First-principles data

formula & symmetry & system & experiment & theory & remark & result \\
\hline
Gd2Ni2Al & Immm & - & - & r2SCAN meta-GGA & - & volume 18.9 Å³ per atom \\
Ni2TiSn & #194 & - & - & r2SCAN meta-GGA & - & mean Bader basin volume (Ni) 14.4 Å³; mean Bader basin volume (Ti) 10.6 Å³; mean Bader basin volume (Sn) 18.8 Å³ \\
VCoNiPt & #47 & - & - & r2SCAN meta-GGA & - & Curie temperature 837 K; mean field temperature 1080 K; Curie Weiss temperature -951 K; magnon bandwidth 610 meV \\
LaHI2 & #160 & - & - & r2SCAN+rVV10 & - & nearest neighbours (La–H) 2.43 Å; nearest neighbours (La–I) 3.27 Å \\
ZrTiMoPt & #216 & - & - & r2SCAN meta-GGA & - & unscreened plasma energy of free electrons 3.44 eV; lowest plasmon 14.21 eV; sunlight absorbed by an opaque piece 38 %; daylight through a 10 nm film 14 %; mean interband ε2 from 800 to 2500 nm 50 \\
UNi4Al & #216 & - & - & r2SCAN meta-GGA & - & absorption of a small sphere in water (400 to 700 nm) 11 μm²/μm³; absorption of a small sphere in water (700 to 1350 nm) 4.1 μm²/μm³ \\
Mn3Fe2RhAs3 & #38 & - & - & r2SCAN meta-GGA & - & electrons per atom (filled shells, As 4s) 1.6; band centre from the Fermi level (filled shells, As 4s) -12.76 eV; electrons per atom (filled shells, As 4p) 3.9; band centre from the Fermi level (filled shells, As 4p) -5.15 eV \\
Ca8Mg2Sn & #71 & - & - & r2SCAN meta-GGA & - & formation energy -0.15 eV per atom \\
CrPt2Si3 & #26 & - & - & r2SCAN meta-GGA & - & nearest neighbours (Pt–Si) 2.38 Å; nearest neighbours (Cr–Si) 2.44 Å \\
K2NdTmS4 & P2/m & - & - & HSE06 hybrid DFT & 4f levels left out & calculated least direct gap 3.13 eV \\
TiV3Pd12 & #123 & - & - & r2SCAN meta-GGA & - & mean Bader charge (Ti) 1.59 e; mean Bader charge (V) 1.26 e; mean Bader charge (Pd) -0.45 e \\
NbPd2Pt & #59 & - & - & r2SCAN meta-GGA & - & reflectance (450 nm) 59 %; reflectance (550 nm) 57 %; reflectance (633 nm) 56 %; reflectance (650 nm) 57 % \\
EuZn13 & #226 & 151Eu Mössbauer resonance & - & r2SCAN meta-GGA & - & isomer shift against EuF3 (Eu) -11.6 mm/s; quadrupole coupling (Eu) 0.00 mm/s \\
TiTeO3F2 & #11 & - & - & r2SCAN+rVV10 & - & mean Bader basin volume (Ti) 6.7 Å³; mean Bader basin volume (Te) 16.9 Å³; mean Bader basin volume (O) 14.4 Å³; mean Bader basin volume (F) 14.4 Å³ \\
CaAgBi & #186 & - & - & r2SCAN+rVV10 & - & bulk modulus 52 GPa \\
Pd4CuAu & P4/mmm & - & - & r2SCAN meta-GGA & - & permittivity at 633 nm (ε1) -12; permittivity at 633 nm (ε2) 17 \\
Y6Ge2PS3 & #12 & - & - & r2SCAN meta-GGA & metallic, and in good metals electrons carry most of the heat & bulk over shear modulus 1.45; longitudinal sound speed 5.69 km/s; transverse sound speed 3.41 km/s; mean sound speed 3.77 km/s; Debye temperature 394 K; minimum lattice thermal conductivity 0.86 W/(m K) \\
Y3Co13B2 & #191 & - & - & r2SCAN meta-GGA & - & density 7.60 g/cm³ \\
LaCuAl & P-62m & - & - & r2SCAN meta-GGA & - & quadrupole coupling size (Al) 2.15 MHz; highest NQR line (Al) 0.619 MHz \\
Ca2PdGe & #38 & - & - & r2SCAN meta-GGA & - & electrons per atom (filled shells, Pd 4d) 9.5; band centre from the Fermi level (filled shells, Pd 4d) -3.19 eV; electrons per atom (filled shells, Ge 4s) 1.7; band centre from the Fermi level (filled shells, Ge 4s) -8.38 eV; electrons per atom (filled shells, Ge 4p) 3.9; band centre from the Fermi level (filled shells, Ge 4p) -2.04 eV \\
C8H13I2NO & #4 & - & - & r2SCAN+rVV10 & - & electron mass (along a) 3.1 m_e; electron mass (along b) 4.5 m_e \\
La3Y5S8 & #166 & - & - & r2SCAN meta-GGA & - & unscreened plasma energy of free electrons 5.59 eV; least unscreened plasma energy over polarisations 5.52 eV; lowest plasmon 2.99 eV; width of clear window above plasmon 0.00 eV; plasmonic quality −ε1/ε2 at 633 nm 2.1; sunlight absorbed by an opaque piece 28 % \\
Ag2Au3Ga2 & C2/m & - & - & r2SCAN meta-GGA & - & elastic constant (C46) -1.4 GPa \\
Ta6NbMo5 & #65 & - & - & r2SCAN meta-GGA & - & elastic constant (C11) 305 GPa; elastic constant (C12) 213 GPa; elastic constant (C13) 165 GPa; elastic constant (C22) 312 GPa; elastic constant (C23) 168 GPa; elastic constant (C33) 349 GPa \\
Y3Sc4S8 & #12 & - & - & r2SCAN meta-GGA & - & wavelength (dip in reflectance) 510 nm; reflectance (dip in reflectance) 5 % \\
FeNiIr2 & #12 & - & - & r2SCAN meta-GGA & - & nearest neighbours (Ni–Ir) 2.58 Å; nearest neighbours (Fe–Ir) 2.59 Å \\
BaNd2Ti3O10 & #63 & - & BaNd2Ti3O10 (P21/m): volume = 12.99 Å³/atom (diffraction) & r2SCAN meta-GGA & - & volume 13.1 Å³ per atom \\
ordered Cs0.75Rb0.25Au & #47 & - & - & r2SCAN meta-GGA & - & electron mass (along c) 0.24 m_e; electron mass (along b) 0.25 m_e; electron mass (along a) 0.49 m_e \\
cubic potassium metaantimonate & - & - & - & r2SCAN meta-GGA & - & formation energy -1.79 eV per atom \\
CaLaAuTe3 & #63 & - & - & r2SCAN+rVV10 & - & formation energy -1.38 eV per atom \\
GdYN2 & #166 & - & - & HSE06 hybrid DFT & - & calculated least direct gap 0.99 eV \\
GdC6N9 & #63 & - & - & r2SCAN meta-GGA & - & bulk modulus 31 GPa \\